First-principles data

1. C10H6Te2 (P-1), (001)-plane biaxial strain: -3.6%: rVV10 volume 11.8 Å³/atom [experimental value: unstrained C10H6Te2 (P-1): volume = 13.11 Å³/atom (298 K, diffraction)]
2. Ir4MnLa2As3 (P-4m2): SevenNet-l3i5 (machine-learned potential) (remark: not the ground state) volume 18.9 Å³/atom